Relaxed structures from a DFT study of interstitial P in BaTiO3 (R3m)

They can include metastable forms and reference structures, such as a clean host or a free molecule. Learned potentials proposed many of the starting structures, and made any amorphous part.

A periodic cell (Ba26O78PTi26, atomic moments summing to 0.6 μB), relaxed in r2SCAN:
131
Lattice="-2.8399 11.4772 -4.6628 -8.5196 -1.6396 -9.3255 -5.6797 6.5584 9.3255" pbc="T T T"
Ba -11.329 9.844 -13.919
O -9.892 4.135 -11.533
O -9.914 9.018 -11.506
Ti -11.283 9.888 -10.517
Ba -8.488 8.243 -9.258
O -8.381 3.245 -9.245
O -9.937 5.756 -9.164
O -11.324 8.186 -9.167
O -12.775 10.71 -9.197
O -9.882 10.664 -9.179
O -7.087 10.691 -9.172
O -14.205 13.144 -9.171
Ti -8.143 1.681 -8.254
Ti -11.331 6.602 -8.188
Ti -8.407 11.518 -8.114
P -10.105 2.213 -7.148
O -7.011 2.435 -6.955
Ba -8.407 5.101 -6.974
O -8.396 -0.048 -6.892
Ba -11.323 9.885 -6.94
Ba -5.654 9.88 -6.916
O -12.749 12.323 -6.857
O -11.392 4.927 -6.803
O -5.658 4.905 -6.842
O -12.78 7.433 -6.845
O -9.884 7.431 -6.842
O -7.077 7.448 -6.848
O -8.488 9.848 -6.838
O -9.93 12.329 -6.815
O -9.571 3.118 -5.986
Ti -5.593 3.335 -5.801
Ti -8.495 8.247 -5.833
Ti -11.278 13.192 -5.779
Ti -11.48 3.473 -5.638
Ba -5.669 6.575 -4.602
Ba -11.352 6.67 -4.598
Ba -14.159 11.523 -4.618
Ba -8.487 11.53 -4.601
O -5.649 1.643 -4.521
O -7.162 4.122 -4.537
O -4.249 4.133 -4.535
O -8.492 6.594 -4.514
O -7.056 9.048 -4.516
O -4.265 9.029 -4.513
O -12.743 9.079 -4.514
O -9.931 9.082 -4.526
O -5.664 11.445 -4.517
O -11.336 11.478 -4.506
O -15.585 13.958 -4.5
O -12.779 13.957 -4.498
O -9.93 13.954 -4.537
Ba -8.371 1.562 -4.437
O -10.114 4.388 -4.205
Ti -8.541 4.974 -3.495
Ti -2.799 4.969 -3.531
Ti -5.648 9.821 -3.525
Ti -11.331 9.889 -3.525
Ti -14.163 14.798 -3.496
Ba -14.165 8.239 -2.299
Ba -8.501 8.239 -2.272
Ba -2.81 8.241 -2.274
Ba -11.321 13.163 -2.277
O -4.245 0.833 -2.216
Ba -11.341 3.286 -2.191
O -8.492 3.28 -2.166
Ba -5.656 3.307 -2.25
O -2.832 3.276 -2.206
O -12.696 5.757 -2.222
O -7.046 5.795 -2.18
O -4.281 5.796 -2.222
O -11.32 8.202 -2.198
O -5.662 8.21 -2.191
O -7.134 10.644 -2.167
O -12.765 10.708 -2.199
O -9.908 10.696 -2.178
O -4.198 10.674 -2.181
Ba -5.774 12.886 -2.23
O -14.167 13.102 -2.168
O -8.508 13.089 -2.177
O -12.746 15.609 -2.171
O -9.842 5.834 -2.082
Ti -11.309 6.575 -1.229
Ti -5.692 6.601 -1.197
Ti -14.14 11.514 -1.203
Ti -8.517 11.494 -1.167
Ti -2.747 1.746 -1.089
Ba -2.896 5.053 -0.099
O -1.362 2.411 -0.004
O -12.654 7.285 0.045
Ba -11.253 9.905 0.038
Ba -8.481 4.94 0.082
O -5.667 4.926 0.126
O -7.087 7.429 0.142
O -4.21 7.432 0.149
Ba -5.642 9.87 0.065
O -12.709 12.348 0.133
Ba -8.506 14.774 0.081
O -4.218 2.512 0.16
O -11.314 4.888 0.155
O -9.875 7.448 0.189
O -8.492 9.852 0.165
O -9.929 12.335 0.153
O -7.048 12.335 0.154
O -11.321 14.762 0.152
Ti -8.493 8.228 1.146
Ti -11.312 13.18 1.145
Ti -5.614 13.186 1.15
Ti -5.579 3.379 1.223
Ba -11.271 6.553 2.431
Ba -5.682 6.621 2.39
Ba -8.473 11.52 2.381
O -7.149 4.128 2.466
O -4.445 4.166 2.493
O -8.488 6.567 2.489
O -9.929 9.075 2.505
O -7.051 9.071 2.488
O -5.655 11.48 2.48
O -9.902 13.96 2.478
O -7.109 13.975 2.487
O -8.511 16.385 2.498
Ti -8.47 4.956 3.487
Ti -5.652 9.889 3.457
Ti -8.489 14.786 3.477
Ba -8.495 8.236 4.746
O -7.073 5.773 4.804
O -4.328 5.762 4.83
O -5.665 8.195 4.82
O -7.114 10.702 4.809
O -8.503 13.105 4.805
Ti -5.731 6.639 5.858
O -7.083 7.386 7.099

A periodic cell (Ba26O78PTi26, charge +4, atomic moments summing to 0.7 μB), relaxed in r2SCAN with forces of up to 0.10 eV/Å left:
131
Lattice="-2.8399 11.4772 -4.6628 -8.5196 -1.6396 -9.3255 -5.6797 6.5584 9.3255" pbc="T T T"
O -9.883 4.137 -11.545
O -9.968 9.036 -11.54
Ti -11.279 9.895 -10.52
Ba -8.526 -1.573 -9.324
Ba -8.51 8.255 -9.299
O -8.506 3.279 -9.219
O -9.935 5.767 -9.239
O -11.352 8.185 -9.22
O -12.826 10.662 -9.243
O -9.978 10.682 -9.242
O -14.217 13.09 -9.205
Ti -8.583 11.571 -8.252
Ti -8.514 1.692 -8.241
Ti -11.368 6.589 -8.233
Ba -5.675 10.429 -7.366
Ba -11.389 9.877 -6.974
O -8.537 -0.045 -6.891
O -9.959 2.505 -6.886
O -7.093 2.461 -6.917
O -11.342 4.927 -6.883
Ba -8.514 4.93 -6.943
O -5.678 4.874 -6.861
O -12.763 7.432 -6.889
O -9.826 7.4 -6.909
O -8.47 9.815 -6.882
O -12.773 12.317 -6.876
O -9.973 12.306 -6.916
O -6.833 7.466 -6.627
Ti -5.701 3.246 -5.93
Ti -11.354 3.322 -5.904
Ti -11.38 13.131 -5.905
Ti -8.665 8.303 -5.814
P -5.674 8.336 -5.801
O -4.374 -0.732 -4.664
Ba -8.564 1.665 -4.655
O -6.842 8.784 -4.711
O -4.518 8.787 -4.701
Ba -8.51 11.547 -4.659
O -5.735 1.634 -4.585
Ba -11.343 6.602 -4.649
O -9.837 9.051 -4.566
O -5.68 11.392 -4.56
Ba -14.192 11.494 -4.64
O -12.842 13.95 -4.551
O -15.7 13.951 -4.564
O -9.905 13.96 -4.553
O -7.179 4.041 -4.529
O -4.183 4.046 -4.518
O -9.954 4.115 -4.546
O -8.518 6.503 -4.53
O -12.693 9.077 -4.544
O -11.331 11.469 -4.546
Ba -5.686 6.11 -4.318
Ti -8.594 4.909 -3.551
Ti -2.781 4.919 -3.549
Ti -11.427 9.935 -3.489
Ti -14.134 14.827 -3.515
Ti -5.675 10.01 -3.334
Ba -11.354 3.298 -2.314
Ba -5.701 3.266 -2.265
Ba -14.169 8.241 -2.309
Ba -8.511 8.185 -2.294
Ba -2.853 8.19 -2.29
O -7.109 10.631 -2.298
O -4.251 10.615 -2.307
Ba -11.358 13.156 -2.329
Ba -5.677 13.195 -2.3
O -12.781 15.585 -2.264
O -4.272 0.978 -2.246
O -8.55 3.249 -2.204
O -2.814 3.343 -2.189
O -9.975 5.746 -2.223
O -12.76 5.763 -2.247
O -11.336 8.181 -2.233
O -5.685 8.172 -2.197
O -12.745 10.699 -2.234
O -9.894 10.701 -2.197
O -14.197 13.103 -2.214
O -8.509 13.089 -2.2
O -7.085 5.747 -2.148
O -4.277 5.757 -2.146
Ti -2.821 1.798 -1.202
Ti -11.353 6.598 -1.248
Ti -5.689 6.59 -1.168
Ti -14.251 11.533 -1.212
Ti -8.558 11.537 -1.189
Ba -8.514 4.934 -0.001
Ba -2.84 4.97 0.046
Ba -11.361 9.847 0.017
Ba -8.507 14.828 0.019
O -4.263 2.502 0.123
O -1.423 2.503 0.116
O -11.381 4.882 0.109
O -12.818 7.403 0.086
O -9.918 7.403 0.078
O -7.114 7.414 0.125
O -4.22 7.423 0.128
O -8.516 9.826 0.105
Ba -5.677 9.852 0.055
O -7.082 12.295 0.089
O -9.919 12.352 0.145
O -5.68 4.912 0.15
O -12.761 12.372 0.171
O -11.352 14.758 0.156
Ti -5.677 3.321 1.103
Ti -8.528 8.223 1.074
Ti -11.354 13.126 1.06
Ti -5.679 13.108 1.07
Ba -11.36 6.585 2.314
Ba -5.663 6.595 2.348
O -7.142 4.112 2.427
O -8.525 6.537 2.396
O -9.968 9.021 2.422
O -7.058 9.067 2.442
Ba -8.519 11.478 2.382
O -5.677 11.48 2.447
O -7.211 13.941 2.42
O -4.247 4.141 2.462
O -8.571 16.364 2.454
O -10.193 14.019 2.712
Ti -8.493 4.975 3.368
Ti -5.666 9.866 3.417
Ti -8.367 14.84 3.516
O -7.012 5.837 4.648
Ba -8.507 8.284 4.623
O -4.254 5.797 4.778
O -5.626 8.231 4.755
O -7.078 10.684 4.786
O -8.52 13.073 4.797
Ti -5.589 6.658 5.733
O -7.094 7.544 7.099

A periodic cell (Ba26O78PTi26, charge +5), relaxed in r2SCAN with forces of up to 0.12 eV/Å left:
131
Lattice="-2.8399 11.4772 -4.6628 -8.5196 -1.6396 -9.3255 -5.6797 6.5584 9.3255" pbc="T T T"
O -9.913 4.031 -11.543
O -9.988 9.046 -11.539
Ti -11.382 9.691 -10.489
O -9.857 5.618 -9.289
O -11.357 8.19 -9.258
Ba -8.555 8.205 -9.289
O -12.855 10.657 -9.201
O -9.926 10.699 -9.201
O -7.15 10.678 -9.186
O -7.552 3.277 -8.537
Ti -8.579 1.391 -8.072
Ti -11.529 6.565 -8.112
Ti -8.552 11.337 -8.114
P -6.532 3.296 -7.386
Ba -11.422 9.83 -6.986
Ba -5.687 9.834 -6.96
O -8.547 0.007 -6.893
O -9.975 2.505 -6.942
O -6.149 4.718 -6.926
O -11.43 4.925 -6.902
Ba -8.806 5.104 -6.857
O -9.963 7.444 -6.896
O -7.176 7.4 -6.894
O -8.542 9.845 -6.901
O -12.809 12.305 -6.855
O -9.988 12.314 -6.866
O -7.3 2.52 -6.335
Ti -11.399 3.23 -5.863
Ti -8.558 8.201 -5.858
Ti -11.394 13.111 -5.871
Ti -5.699 3.267 -5.107
Ba -2.848 11.407 -4.656
Ba -14.226 11.493 -4.655
O -4.186 4.086 -4.615
Ba -11.422 6.57 -4.625
Ba -5.715 6.606 -4.61
O -12.781 9.027 -4.64
O -9.976 9.034 -4.607
O -7.085 9.049 -4.567
O -4.292 9.002 -4.555
O -11.396 11.46 -4.6
Ba -8.52 11.487 -4.642
O -15.608 13.945 -4.566
Ba -8.658 1.555 -4.46
O -9.889 4.109 -4.536
O -8.532 6.535 -4.536
O -5.642 11.464 -4.542
O -12.81 13.951 -4.54
O -9.904 13.959 -4.513
O -5.594 1.634 -4.41
O -7.018 4.139 -4.276
Ti -11.425 9.859 -3.689
Ti -5.678 9.844 -3.575
Ti -14.21 14.763 -3.601
Ti -8.663 4.961 -3.417
Ti -2.73 4.99 -3.401
Ba -8.489 8.198 -2.38
O -9.78 10.769 -2.393
Ba -11.41 3.25 -2.305
O -4.272 5.711 -2.251
O -11.367 8.072 -2.324
Ba -14.176 8.176 -2.32
Ba -2.857 8.188 -2.297
O -12.817 10.651 -2.282
O -14.224 13.13 -2.27
Ba -11.331 13.148 -2.349
Ba -5.688 13.106 -2.295
O -4.225 0.823 -2.177
O -2.848 3.247 -2.219
O -8.557 3.256 -2.184
O -12.76 5.716 -2.195
O -9.946 5.705 -2.228
O -7.091 5.777 -2.159
O -5.678 8.157 -2.235
O -7.068 10.7 -2.23
O -4.231 10.661 -2.217
O -8.485 13.154 -2.19
O -12.769 15.61 -2.206
Ba -5.68 3.26 -2.049
Ti -5.676 6.542 -1.253
Ti -8.425 11.529 -1.274
Ti -2.855 1.614 -1.231
Ti -11.414 6.538 -1.192
Ti -14.148 11.687 -1.217
Ba -11.024 9.806 -0.535
Ba -8.525 4.891 0.046
Ba -5.699 9.842 0.014
O -12.778 12.383 -0.007
Ba -8.543 14.769 0.037
O -1.344 2.566 0.091
O -11.354 4.897 0.104
O -5.65 4.903 0.143
Ba -2.875 4.936 0.053
O -9.873 7.372 0.055
O -7.066 7.369 0.099
O -4.219 7.4 0.082
O -8.476 9.788 0.106
O -10.022 12.306 0.133
O -7.114 12.311 0.098
O -5.708 14.735 0.095
O -11.372 14.765 0.099
O -4.262 2.483 0.162
O -12.784 7.349 0.155
Ti -8.423 8.108 1.002
Ti -11.393 13.209 1.033
Ti -5.737 13.088 1.121
Ti -5.664 3.284 1.156
O -10.811 9.177 2.049
Ba -8.582 11.475 2.332
Ba -11.36 6.477 2.393
Ba -5.704 6.547 2.383
O -8.593 6.619 2.445
O -4.302 9.002 2.352
O -5.754 11.428 2.421
O -7.18 13.904 2.432
O -8.564 16.311 2.439
O -4.25 4.127 2.471
O -7.152 4.161 2.459
O -7.193 9.028 2.46
O -10.001 13.864 2.459
Ti -8.548 4.95 3.426
Ti -8.564 14.726 3.433
Ti -5.827 9.878 3.474
O -4.284 5.749 4.781
O -7.09 5.767 4.78
Ba -8.478 8.152 4.766
O -5.682 8.168 4.773
O -7.091 10.632 4.752
O -8.517 13.048 4.808
Ti -5.694 6.548 5.765
O -7.118 7.392 7.112

A periodic cell (Ba12O36PTi12, charge +5), relaxed in r2SCAN with forces of up to 0.29 eV/Å left:
61
Lattice="-5.6797 6.5584 -4.6628 2.8399 8.198 4.6628 5.6797 6.5584 -4.6628" pbc="T T T"
Ba 0.028 9.83 -6.96
O -1.202 12.267 -6.983
O 2.771 9.841 -6.948
O 1.59 12.358 -6.916
O 0.063 14.73 -6.885
O 1.465 17.197 -6.919
Ti 0.203 13.207 -5.882
Ti -2.896 8.05 -5.673
Ba -0.131 6.748 -4.78
O -1.484 9.086 -4.712
O 4.254 13.863 -4.669
O -2.805 6.572 -4.602
O 2.99 6.617 -4.644
O -4.267 8.981 -4.618
O 1.372 9.002 -4.606
O 0.046 11.429 -4.599
Ba -2.77 11.497 -4.619
Ba 2.875 11.455 -4.63
O -1.426 13.919 -4.628
O 1.432 13.945 -4.591
O 2.858 16.339 -4.589
O 1.427 18.797 -4.613
O 4.298 9.082 -4.498
Ti 3.333 5.186 -3.602
Ti 0.005 9.893 -3.59
Ti 5.72 9.9 -3.583
Ti 2.713 14.856 -3.507
P 1.089 4.89 -2.814
O -0.365 5.255 -2.424
O 1.796 6.152 -2.373
Ba -0.015 13.103 -2.357
O 2.109 3.814 -2.27
O -0.075 8.128 -2.262
Ba -2.817 8.259 -2.305
Ba 2.944 8.382 -2.316
O -1.423 10.664 -2.29
O 1.422 10.664 -2.291
O -2.838 13.077 -2.272
Ba 5.644 13.103 -2.311
O -1.38 15.531 -2.27
O 4.199 15.571 -2.267
O 1.35 15.687 -2.342
O 2.777 13.129 -2.232
O 4.225 10.788 -2.138
Ti -2.837 11.455 -1.32
Ti 2.709 11.523 -1.275
Ti 5.538 16.302 -1.22
Ti 0.041 6.783 -0.981
Ba -0.024 9.819 -0.013
Ba 5.633 9.882 0.015
Ba -2.731 14.773 -0.016
O 0.089 4.913 0.114
O 1.423 7.388 0.06
O 2.84 9.773 0.11
O -1.446 12.302 0.067
O 1.322 12.268 0.055
O 4.06 12.736 0.35
Ti 2.953 8.137 1.061
Ti -0.106 12.904 1.076
O 1.202 8.902 2.407
Ba 2.524 10.913 2.491

A periodic cell (Ba12O36PTi12, charge +5), relaxed in HSE06 with forces of up to 0.12 eV/Å left:
61
Lattice="-5.6797 6.5584 -4.6628 2.8399 8.198 4.6628 5.6797 6.5584 -4.6628" pbc="T T T"
Ba -0.027 9.828 -6.972
O 1.394 12.271 -6.96
O 2.758 9.69 -6.868
O -1.413 12.305 -6.899
O 0.012 14.689 -6.877
Ti 0.039 13.275 -5.808
Ba 2.67 11.226 -4.963
O 2.812 6.448 -4.563
Ba -5.662 6.587 -4.648
Ba -0.033 6.578 -4.555
O -4.199 8.937 -4.604
O -1.424 8.975 -4.612
O 4.348 9.01 -4.58
Ba -2.799 11.427 -4.637
O 1.366 13.946 -4.619
O 2.875 16.303 -4.629
O 0.017 11.35 -4.48
O 1.366 8.968 -4.449
O 3.981 13.387 -3.899
Ti 5.702 9.857 -3.674
Ti -0.134 9.723 -3.638
Ti 3.071 5.043 -3.363
Ti 2.575 14.869 -3.416
O 4.493 10.75 -2.519
Ti 3.481 12.298 -2.534
Ba -2.842 8.116 -2.358
O 1.316 15.768 -2.41
O 2.706 3.305 -2.283
O 1.406 5.718 -2.342
Ba 2.847 8.251 -2.331
O -2.776 13.131 -2.289
Ba -0.118 13.067 -2.302
Ba -0.075 3.216 -2.171
O -1.367 5.708 -2.19
O -1.362 10.612 -2.184
O -4.1 10.662 -2.227
Ba 6.095 13.124 -2.157
O 4.215 15.552 -2.219
O -0.036 8.127 -2.108
O 1.956 11.016 -1.992
O 2.328 13.546 -2.034
Ti 0.1 6.399 -1.313
Ti 5.614 16.278 -1.259
Ti -0.139 16.481 -1.321
Ti -2.746 11.265 -1.19
P 2.395 11.229 -0.513
O 3.7 12.077 -0.486
Ba 5.612 9.929 -0.066
O 0.174 4.827 -0.027
O 1.482 7.354 0.138
O 4.238 7.415 0.057
Ba -0.154 9.59 0.134
O 2.699 9.873 0.102
O -1.443 12.258 0.104
O 0.019 14.569 0.072
O 1.309 11.982 0.224
O 7 12.275 0.161
Ti -0.218 13.141 1.126
Ti 2.856 7.999 1.178
O 1.358 8.985 2.436
O 4.251 9.052 2.375

A periodic cell (Ba12O36PTi12, charge +4, net moment 1 μB), relaxed in HSE06:
61
Lattice="-5.6797 6.5584 -4.6628 2.8399 8.198 4.6628 5.6797 6.5584 -4.6628" pbc="T T T"
O -1.408 12.212 -6.974
O 2.85 9.865 -6.908
O 1.424 12.266 -6.927
O -2.841 9.725 -6.845
O -0.011 14.608 -6.835
Ti 0.066 13.075 -5.92
O -1.378 8.988 -4.572
O 1.407 9.043 -4.591
O -0.012 11.402 -4.58
Ba 2.852 11.518 -4.639
O 1.453 13.854 -4.561
O -2.841 6.476 -4.525
O 2.851 6.458 -4.545
O -4.269 9.044 -4.501
O 4.265 9.09 -4.511
O -1.477 13.864 -4.535
O 2.799 16.291 -4.548
Ba -0.024 15.949 -4.354
Ti 0.003 9.817 -3.675
Ti 5.681 9.874 -3.658
Ti 2.797 14.799 -3.577
Ti -2.82 5.037 -3.481
Ti 2.834 5.105 -3.386
Ba 5.679 13.674 -2.714
Ba 2.812 18.004 -2.352
O -1.406 5.744 -2.304
O 1.409 5.682 -2.343
O 0.017 8.142 -2.286
Ba -2.862 8.245 -2.309
Ba 2.86 8.244 -2.313
Ba -0.006 13.092 -2.312
O 4.278 15.696 -2.266
O -1.529 10.665 -2.246
O 1.529 10.665 -2.242
O 2.916 13.048 -2.225
O -2.913 13.06 -2.217
O -1.38 15.544 -2.167
O 1.419 15.51 -2.231
O 4.531 10.727 -1.976
O 6.841 10.72 -1.974
Ti -0.072 6.652 -1.299
Ti 5.669 16.546 -1.281
Ti -2.692 11.581 -1.192
Ti 2.695 11.566 -1.188
P 5.689 11.599 -1.159
Ti 0 16.419 -1.209
O -1.444 7.403 -0.066
O 6.843 12.037 -0.055
O 4.531 12.051 -0.06
Ba -0.022 0.052 -0.029
Ba 2.837 4.937 0.015
O 1.481 7.419 -0.036
Ba 0.002 9.91 -0.047
Ba 2.869 14.79 -0.05
O 0.014 4.879 0.106
O 2.883 9.756 0.119
O -1.482 12.287 0.055
O 1.478 12.291 0.051
Ti 2.844 8.2 1.036
Ba 2.866 11.456 2.318
O 1.392 9.151 2.441

A periodic cell (Ba12O36PTi12, charge +3), relaxed in HSE06 with forces of up to 0.14 eV/Å left:
61
Lattice="-5.6797 6.5584 -4.6628 2.8399 8.198 4.6628 5.6797 6.5584 -4.6628" pbc="T T T"
O -2.819 9.717 -6.909
O 2.867 9.783 -6.858
O -1.343 12.316 -6.909
O 0.035 14.698 -6.927
O 1.431 12.319 -6.813
Ba 0.062 9.814 -6.596
Ti 0.025 13.136 -5.973
P 2.859 18.024 -4.761
Ba 0.017 16.36 -4.691
Ba 0.009 6.566 -4.616
O 4.295 8.971 -4.603
Ba 2.86 11.45 -4.649
O 4.29 13.959 -4.587
O -2.895 6.455 -4.543
O -1.405 8.999 -4.542
O 1.411 8.995 -4.5
O 0.007 11.42 -4.489
O 1.529 14.034 -4.508
O 2.861 16.555 -4.286
O 1.573 18.75 -4.313
Ti 5.697 9.803 -3.726
Ti 0.04 9.818 -3.552
Ti -2.666 4.989 -3.425
Ti 2.824 14.615 -3.367
O 1.473 5.693 -2.379
Ba 2.878 8.192 -2.387
O 7.027 10.565 -2.418
O -1.42 5.723 -2.279
Ba -2.836 8.107 -2.328
O 4.218 10.689 -2.271
Ti -2.802 11.431 -2.312
Ba 0.086 13.122 -2.295
O 2.868 13.131 -2.266
Ba 5.665 13.138 -2.343
O -1.381 15.545 -2.324
O 0.015 8.107 -2.22
O -1.281 10.534 -2.249
O 1.487 10.67 -2.215
O 1.425 15.525 -2.184
O 4.323 15.548 -2.2
Ti 2.887 11.357 -1.258
Ti 0.021 16.382 -1.263
Ti 5.752 16.375 -1.299
Ti 0.002 6.699 -1.092
Ba 2.842 4.923 -0.402
O 1.389 2.427 0.001
O 0.008 4.852 0.006
O 1.433 7.348 -0.021
O 4.251 7.424 0.04
Ba 0.072 9.835 0.045
O 2.873 9.838 0.03
O 4.373 12.278 0.039
O 5.774 14.638 0.044
Ba -2.805 14.776 -0.02
O 1.343 12.311 0.117
O -1.559 12.214 0.371
Ti 2.973 8.238 1.041
Ti 5.558 13.19 1.095
O 2.847 6.638 2.223
Ba 2.856 11.465 2.285
O 1.414 9.032 2.366

A periodic cell (Ba12O36PTi12, charge +1), relaxed in HSE06 with forces of up to 0.15 eV/Å left:
61
Lattice="-5.6797 6.5584 -4.6628 2.8399 8.198 4.6628 5.6797 6.5584 -4.6628" pbc="T T T"
O 2.884 9.915 -6.894
O -1.303 12.331 -6.931
O 1.459 12.336 -6.939
O 0.001 14.743 -6.938
Ti 0.033 13.062 -5.964
Ti -2.935 8.283 -5.869
O -1.417 9.056 -4.702
Ba -2.813 11.469 -4.667
Ba 2.777 11.461 -4.651
O 1.457 13.954 -4.658
O 2.848 16.351 -4.665
O -2.827 6.496 -4.609
O 2.782 6.546 -4.59
O -4.265 8.973 -4.646
O 1.348 9.122 -4.61
O -0.003 11.534 -4.645
O 1.416 18.85 -4.603
O 4.26 9.013 -4.531
O 4.24 13.932 -4.421
Ti -0.031 9.89 -3.721
Ti 2.687 14.858 -3.659
Ti 5.567 9.742 -3.487
P 0.176 7.213 -2.522
Ba -0.021 3.338 -2.353
Ba -2.953 8.251 -2.399
Ba -0.046 13.12 -2.384
O 1.405 15.537 -2.412
Ba 2.792 18.04 -2.419
Ba 2.914 8.155 -2.301
O 1.432 10.642 -2.285
O 4.231 10.577 -2.26
O 7.088 10.689 -2.278
O -1.528 10.882 -2.332
O 2.82 12.937 -2.316
O -1.441 15.572 -2.277
O 4.297 15.687 -2.284
O 0.026 17.891 -2.29
O 1.65 5.444 -2.221
O -1.059 6.133 -2.241
O -0.43 8.675 -2.232
Ba 5.657 13.122 -2.114
Ti 2.764 11.413 -1.295
Ti -2.915 11.526 -1.328
Ti 5.661 16.43 -1.29
Ti -0.024 6.492 -0.46
Ba 2.747 14.63 -0.448
Ba -0.019 9.898 0.028
Ba 5.648 9.878 -0.009
O 4.271 12.284 0.049
Ba 8.467 14.75 -0.031
O -0.013 4.755 0.13
O 4.195 7.42 0.086
O 2.797 9.784 0.086
O -1.4 12.318 0.07
O 1.375 12.294 0.054
O 1.412 7.37 0.251
Ti -0.088 13.094 0.98
Ti 2.933 8.249 1.144
Ti 5.568 13.151 1.09
O 2.778 6.618 2.441
O 1.357 9.112 2.456

A periodic cell (Ba12O36PTi12, net moment 1 μB), relaxed in HSE06 with forces of up to 0.17 eV/Å left:
61
Lattice="-5.6797 6.5584 -4.6628 2.8399 8.198 4.6628 5.6797 6.5584 -4.6628" pbc="T T T"
Ba 0.021 9.862 -6.991
O 1.385 12.242 -7.009
O 0.066 14.642 -6.998
O -2.835 9.766 -6.931
O 2.781 9.754 -6.909
O -1.423 12.276 -6.941
Ti -0.005 13.21 -5.912
Ti -2.692 8.266 -5.836
Ti 2.959 8.291 -5.793
Ba 2.728 11.587 -4.815
O -4.208 8.865 -4.721
O 4.259 8.937 -4.72
O -1.472 8.959 -4.656
Ba -2.729 11.524 -4.68
O 1.352 13.853 -4.674
O 2.826 6.516 -4.585
Ba 0.027 6.653 -4.618
O -0.03 11.382 -4.587
O 2.82 16.296 -4.582
O 1.416 9.03 -4.541
O 4.189 13.874 -4.549
Ba 0.144 16.283 -4.535
Ti -2.811 5.049 -3.476
Ti 0.12 9.921 -3.466
Ti 2.949 14.801 -3.477
P 4.071 10.407 -2.54
O -4.248 10.555 -2.388
Ba -0.01 13.154 -2.357
Ba 5.793 13.265 -2.355
Ba 0.003 3.297 -2.283
O -1.507 5.695 -2.328
Ba 2.73 7.974 -2.296
Ba -2.772 8.192 -2.277
O -1.525 10.637 -2.277
O -2.866 13.04 -2.284
O 1.389 15.535 -2.265
O 4.188 15.509 -2.312
O -0.057 8.128 -2.231
O 1.187 10.682 -2.226
O 2.746 13.068 -2.191
O 1.377 5.785 -2.136
O 4.598 11.301 -1.368
Ti -2.726 11.53 -1.214
Ti 0.1 6.602 -1.128
Ti 2.72 11.676 -1.011
O 0.077 4.835 0.016
O 1.344 7.379 0.033
O 4.214 7.384 -0.005
Ba -0.013 9.852 0.047
O -1.523 12.24 -0.007
O 6.962 12.274 0.041
Ba -2.842 14.727 -0.011
O -0.021 14.67 0.043
O 2.793 9.822 0.077
O 1.299 12.261 0.093
O 4.034 12.565 0.408
Ti 0.357 3.293 1
Ti 2.92 8.328 1.141
Ti 5.674 13.102 1.076
O 4.204 8.95 2.288
O 1.396 9.019 2.366

A periodic cell (Ba12O36PTi12, charge -1), relaxed in HSE06 with forces of up to 0.16 eV/Å left:
61
Lattice="-5.6797 6.5584 -4.6628 2.8399 8.198 4.6628 5.6797 6.5584 -4.6628" pbc="T T T"
Ba 0.018 9.84 -6.984
O 1.407 12.193 -6.987
O 0.152 14.568 -7.014
O 2.799 9.748 -6.91
O -2.86 9.781 -6.949
O -1.385 12.277 -6.924
Ti -2.725 8.288 -5.851
Ti -0.005 13.131 -5.917
Ti 2.947 8.263 -5.82
O -4.247 8.877 -4.761
Ba 2.758 11.561 -4.782
O 4.239 8.944 -4.689
O -1.507 8.983 -4.674
Ba -2.734 11.501 -4.658
O 2.823 6.516 -4.595
Ba 0.008 6.684 -4.628
O 1.399 9.04 -4.556
O -0.026 11.405 -4.59
O 1.42 13.871 -4.621
O 4.197 13.904 -4.559
Ba 0.125 16.247 -4.574
O 2.806 16.315 -4.598
Ti 5.955 9.792 -3.611
Ti -2.794 5.036 -3.476
Ti 2.916 14.785 -3.511
Ti 0.131 9.88 -3.427
P 4.124 10.474 -2.491
O -4.285 10.542 -2.411
Ba -0.008 13.143 -2.354
Ba 5.756 13.237 -2.39
Ba -0.007 3.273 -2.274
O -1.473 5.707 -2.332
Ba 2.757 8.013 -2.314
Ba -2.759 8.184 -2.288
O -0.046 8.196 -2.291
O -1.529 10.642 -2.273
O -2.892 13.022 -2.282
O 4.19 15.534 -2.307
O 1.369 15.556 -2.267
O 1.445 5.834 -2.171
O 1.211 10.696 -2.234
O 2.743 13.115 -2.174
O 4.61 11.373 -1.253
Ti -2.743 11.522 -1.197
Ti 0.139 6.508 -1.108
Ti 2.741 11.688 -1.023
O 0.139 4.896 -0.105
O 1.367 7.391 0.024
O 4.227 7.387 -0.004
Ba -0.018 9.833 0.032
O -1.54 12.235 -0.005
Ba -2.843 14.71 -0.013
O 2.782 9.815 0.111
O 1.274 12.249 0.094
O 6.951 12.276 0.051
O -0.028 14.665 0.059
O 3.978 12.622 0.453
Ti 2.92 8.313 1.124
Ti 5.631 13.112 1.072
O 4.197 8.927 2.293
O 1.38 9.011 2.385
